Ge6Mn6Zr [P6/mmm], magnetic moments in a 120° arrangement / HISS / density of states within about 0.4 eV of the Fermi level: 0.303 states/eV per atom / largest spin moment on one atom: 3.458 μB; vs experimental value: Ge6Mn6Zr (P6/mmm): ordered moment = 2.15 μB (for Mn, 2 K, neutron powder diffraction)
MoNb2Si2 [P4/mbm] / HSE / lowest optical phonon at the zone centre (negative if imaginary): 130.1 cm⁻¹